compound; space group; system; theory; remark; result; experiment
PbB2O4; Cccm; -; vdW-DF-cx; -; hole mass (harmonic mean over directions) 1.581 m_e; -
C6H4BrNO; P21/c; -; rVV10; -; volume 11.7 Å³/atom; volume 12.52 Å³/atom (290 K, diffraction)
MnFe4Co2Pd; I4/mmm; -; DFT-r2SCAN; -; net magnetic moment 2.40 μB/atom; -
Ga2Al10AsP7Sb4; Cm; -; DFT-r2SCAN; -; volume 23.5 Å³/atom; -
AgCu8; I4/mmm; -; OFR2; -; computed band gap 0.00 eV; -
CS14; R-3m; external pressure of 1.5 GPa; r2SCAN+D3(BJ); -; volume 23.1 Å³/atom; CS14 (R-3m) at ambient pressure: volume 25.30 Å³/atom (diffraction)
InSb; Pmna; under uniaxial strain of -3% in the [001] direction; DFT-PBEsol; -; "density of states within about 0.4 eV of the Fermi level 0.499 states/eV per atom; uniaxial stress, positive in tension -2.987 GPa"; -
CoMn2TiO6; R3; -; PET-OMat-S (machine-learned potential); -; bulk modulus 155 GPa; -
Ti4CrC2N3; R3m; -; DFT-HSE06; -; computed band gap 0.00 eV; -
CdZrN2; P3m1; -; BLYP; -; computed smallest direct gap 1.102 eV; -
Ti6In2N; P-3m1; -; PET-OMat-S (machine-learned potential); -; lowest optical phonon at the zone centre (negative if imaginary) 98.75 cm⁻¹; -
MnPd2Sn; Fm-3m; -; PET-OMat-S (machine-learned potential); -; volume 16.6 Å³/atom; volume 16.25 Å³/atom (diffraction)
Sc2ZrNiCu2Al3; Amm2; biaxially strained by +1.5% in the (100) plane; DFT-HSE06; -; computed band gap 0.00 eV; -
Ge2N2O; Cmc21; under uniaxial strain of +0.75% in the [100] direction; DFT-PBEsol; -; "energy relative to the unstrained cell 0.269 meV/atom; uniaxial stress, positive in tension 1.114 GPa"; -
Ta4Ni; I4/m; -; vdW-DF2; -; density of states within about 0.2 eV of the Fermi level 1.128 states/eV per atom; -
MgGaAlSe2TeS; P1; P1-type order, 67% pairs of dissimilar atoms; DFT-r2SCAN; -; volume 26.4 Å³/atom; -
PbCu2SiTe4; I222; -; TASK; -; computed band gap 0.44 eV; -
BaSrZrTiO6; P4mm; -; SevenNet-0 (machine-learned potential); -; formation energy -3.18 eV/atom; -
Mg3Zn3S4Se2; P3m1; -; DFT-PBEsol; -; elastic Debye temperature 294.2 K; -
HfZrTiSiSe8; I-4; -; MACE-MPA-0+D3(BJ) (machine-learned potential); -; lowest optical phonon at the zone centre (negative if imaginary) 35.10 cm⁻¹; -
Pb5S2Se2Te; R3m; -; DFT-PBEsol; doubtful: the gap is so narrow that the bands may be inverted; mean electron effective mass 0.11 m_e; -
zinc-blende CdS; F-43m; under uniaxial strain of +3% in the [110] direction; optB88-vdW; -; mean electron effective mass 0.10 m_e; unstrained CdS (wurtzite, P63mc): electron mass 0.205 m_e (single crystal, exciton magneto-absorption)
TaNbWMo; F-43m; +2.25% uniaxial strain along [001]; DFT-r2SCAN; -; volume 16.9 Å³/atom; -
Cr2Pd3Pt3; Fmmm; spins alternating (001) planes; DFT-r2SCAN; -; net magnetic moment 0.00 μB/atom; -
half-Heusler NiMnSb; F-43m; +2.25% (001) biaxial strain, out-of-plane dimension fixed; DFT-PBEsol; -; "mean distance to the nearest neighbour 2.558 Å; shortest distance from Ni to its first shell of neighbours 2.558 Å; longest distance from Ni to its first shell of neighbours 2.558 Å"; -
Ti2CrCoPt2Al2; F222; -; TM; doubtful: it includes the strain energy of another functional's geometry; formation energy -0.63 eV/atom; -
Pb2CoPO6; Fm-3m; -; MACE-MPA-0 (machine-learned potential); -; "longitudinal speed of sound in a polycrystal 4.748 km/s; transverse speed of sound in a polycrystal 2.154 km/s; elastic Debye temperature 320.8 K"; -
CrPt3; P63/mmc; in the CrCo3 lattice; DFT-r2SCAN; -; density of states within about 0.2 eV of the Fermi level 1.083 states/eV per atom; -
Li2RuO3; C2/m; C2-type order, 50% pairs of dissimilar atoms; SOGGA11; -; density of states within about 0.4 eV of the Fermi level 0.479 states/eV per atom; -
CaYPd4Si2P2; P4mm; +2% uniaxial strain along [110]; DFT-r2SCAN; -; mean transverse strain -0.669 %; -
VNi2Te6; C2/m; external pressure of 1.5 GPa; HSE06+D3(BJ); -; computed band gap 0.00 eV; -
Ga2SeSTe; Cc; [010], [001] shear strain component = +1.5%; DFT (LDA); -; computed smallest direct gap 1.731 eV; -